At the r2SCAN+rVV10 level, the (010) CuI surface (space group Cmcm, orthorhombic) shows an IP of 4.86 eV. Experimentally, CuI (F-43m) has an ionisation energy of 6 eV (photoemission threshold).

According to DFT (r2SCAN), Ta4AlC3 (space group P63/mmc, hexagonal) has a volume per atom of 12.8 A^3/atom. Experimentally, it has a volume of 12.64 Å³/atom (293 K, diffraction).

According to hybrid DFT (HSE06), MgIn2Se4 (space group I-4, tetragonal) has a theoretical E_gap of 2.30 eV.

According to DFT (r2SCAN), LiBaMgAlGeN4 (space group I-4, tetragonal) has a theoretical minimum direct energy gap of 3.02 eV.

According to r2SCAN+rVV10, CeZnAsN (space group P4/nmm, tetragonal) has a formation energy from the elements of -1.17 eV/atom.

At the r2SCAN+rVV10 level, Ba6WO6F6 (space group R-3, rhombohedral) shows a magnetization M of 0.00 μ_B/atom.

According to hybrid DFT (HSE06), PbZrO4 (space group P2/c, monoclinic) has a theoretical minimum direct energy gap of 3.43 eV.

According to DFT (PBEsol), Cs2PtCd (space group P-3m1, trigonal) has a bulk modulus K of 20 GPa.